Computed values

AgCu2Al in Pm, No. 6, Au substitutional on Ag (next to 2 Ag, 5 Al and 5 Cu), doped with 25% gold
functional: r2SCAN
DOS near EF (about ±0.4 eV): 0.255 states/eV per atom

Ca3MgN in Pm-3m, No. 221, Bi substitutional on Mg, site fraction 1/8
functional: r2SCAN+rVV10
substitution energy: -2.92 eV

ZnFePO5 in P-1, No. 2, neutral vacancy on the Fe sublattice (site 1 of 2), 32-atom host supercell
functional: PBEsol+DMFT
largest local d moment surviving at long times in the paramagnet: 3.887 Bohr magnetons
largest instantaneous d-shell magnetic moment: 3.991 Bohr magnetons

CsSnGaF6 in P1
functional: HISS
computed widest band gap in the vicinity of the Fermi level: 6.069 eV
computed ε(lowest unoccupied) − ε(highest occupied): 6.069 eV

Y5PdIn4 in P4/mmm, No. 123
functional: HISS
computed band gap Eg: 0.00 eV

ordered InP0.4Sb0.6(010) surface in Immm, No. 71, 8.7 Å thick film
functional: PBEsol
DOS near EF (about ±0.2 eV): 0.599 states/eV per atom

RaNa2SiS4 in I-42m, No. 121
functional: HSE12s
computed band gap Eg: 4.08 eV

CsRb2Ag3P2 in R-3m
functional: HSE06
single-crystal elastic constant C44: 12.20 GPa
Poisson's ratio from the Hill-averaged bulk and shear moduli: 0.304
longitudinal wave speed cL in a polycrystal: 2.758 km s⁻¹
transverse elastic wave velocity in the polycrystal: 1.462 km s⁻¹
elastic Debye temperature θD: 156.3 K

manganese distannide in I4/mcm, No. 140, Ca substitutional on Mn, doped with 12.5% calcium
functional: PBEsol+DMFT
largest local d moment surviving at long times in the paramagnet: 3.048 Bohr magnetons
largest instantaneous d-shell magnetic moment: 3.311 Bohr magnetons

TiVMn2S8 in P-1
functional: r2SCAN+rVV10
DOS near EF (about ±0.4 eV): 0.269 states/eV per atom
spin polarization near EF: 71.25 %
largest atomic spin magnetic moment: 3.140 Bohr magnetons
TiMnS4–VMnS4 mixing energy (C2/m endmembers as reference): 4.859 meV atom⁻¹

AsSeCl in P3m1, No. 156
functional: PBEsol+D3
me*: 0.25 m0

Y4Rh3Pd in P4/mmm, No. 123, neutral vacancy on the Rh sublattice (site 1 of 3), 32-atom cell, chemical potentials of the pure elements
functional: r2SCAN+SOC
formation energy E_f: 1.62 eV

Y4Rh3Au in P4/mmm, La substituting for Y (13-fold site), 1 in 16
functional: PBEsol
DOS near EF (about ±0.4 eV): 0.567 states/eV per atom

LaRuSi2 in P2_1/m, No. 11
functional: HSE06
DOS near EF (about ±0.4 eV): 0.308 states/eV per atom

Sr2Pt4AlSi3 in P-4m2, No. 115, neutral vacancy on the Pt sublattice (site 3 of 3), 30-atom host supercell
functional: rev-vdW-DF2
DOS near EF (about ±0.4 eV): 0.448 states/eV per atom

Ag2SnS2Te in Cmc2_1, No. 36
functional: r2SCAN
heat of formation: -0.26 eV atom⁻¹

VW in Pm-3m, No. 221, neutral B interstitial, W-rich environment, 32 atoms per supercell
functional: PBEsol
formation energy E_f: 0.93 eV

dibarium nitride(11-20) surface in R-3m, No. 166, 5.9 Å thick film
functional: r2SCAN
computed band gap Eg: 0.00 eV
measured: bulk Ba2N (R-3m): band gap = 0 eV (metallic, no gap)

Cr2Co3Ni3 in Fmmm, No. 69
functional: MEAM (force field)
compression modulus: 208 GPa

YTi2Ru3(110) surface in P4/mmm, No. 123, 6.6 Å thick film
functional: r2SCAN
computed band gap Eg: 0.00 eV

Rh4InSn6(001) surface in I-42m, No. 121, 9.7 Å thick film
functional: HSE06
remark: doubtful
DOS near EF (about ±0.2 eV): 0.381 states/eV per atom

Ti6Ga2N in P4/mmm, No. 123, neutral vacancy on the N sublattice, 36-atom host supercell
functional: AM05
DOS near EF (about ±0.4 eV): 1.116 states/eV per atom

ZrTi3Ge2 in I4mm, (100) surface, 7.4 Å film
functional: BEEF-vdW
DOS near EF (about ±0.2 eV): 1.451 states/eV per atom

ordered In0.5Al0.5As(11-20) surface in P3m1, No. 156, 4.1 Å thick film
functional: HLE16
E_vac − E_CBM: 4.12 eV